{"formula": "ZnMg2O3", "sg": "Immm", "case": "ε_biax = +4.5% in the (001) plane", "xc": "PBEsol", "calculated E_gap [eV]": 2.42}
{"formula": "BaSb2", "sg": "C2/m", "xc": "PBE+D3", "calculated E_gap [eV]": 0.00}
{"formula": "AgInO2", "sg": "R-3m", "case": "on the lattice of NaInO2", "xc": "PBEsol", "calculated E_gap [eV]": 0.00, "experiment": "unstrained AgInO2 (α, delafossite, R-3m): band gap = 1.9 eV"}
{"formula": "Ga4PAs3", "sg": "Amm2", "case": "+3.6% uniaxial strain along [100], other dimensions held", "xc": "HSE06@PBE", "calculated E_gap [eV]": 0.73, "experiment": "Ga4PAs3 (alloy, F-43m): band gap = 1.72 eV (film, photoluminescence)"}
{"formula": "NbTaK2O6", "sg": "P4/mmm", "xc": "HSE06@PBE", "calculated E_gap [eV]": 3.51, "experiment": "KTa0.5Nb0.5O3 (alloy): band gap = 3.6 eV"}
{"formula": "Rh5B4", "sg": "P63/mmc", "case": "ε_biax = +2.4% in the (10-10) plane", "xc": "r2SCAN", "calculated E_gap [eV]": 0.00}
{"formula": "HgY2Se4", "sg": "P3m1", "case": "pressure: 1.5 GPa", "xc": "r2SCAN", "calculated E_gap [eV]": 0.30}
{"formula": "InAuCs2Br6", "sg": "Fm-3m", "xc": "HSEsol", "remark": "doubtful: the step to a band edge, which was taken from another method's bands, may not hold here", "calculated E_gap [eV]": 0.00}
{"formula": "FeTeS", "sg": "Pmn21", "case": "+2.25% [001]/[100] shear strain", "xc": "HSE06", "calculated E_gap [eV]": 1.38}
{"formula": "Ga4EuCsH4", "sg": "P2/m", "xc": "r2SCAN", "calculated E_gap [eV]": 0.00}
{"formula": "Sr2TiSnO6", "sg": "I4/m", "case": "-0.8% uniaxial strain along [100]", "xc": "r2SCANh", "calculated E_gap [eV]": 4.46}
{"formula": "MoNbCN", "sg": "R3m", "case": "ε_biax = -3% in the (0001) plane", "xc": "r2SCAN", "calculated E_gap [eV]": 0.00}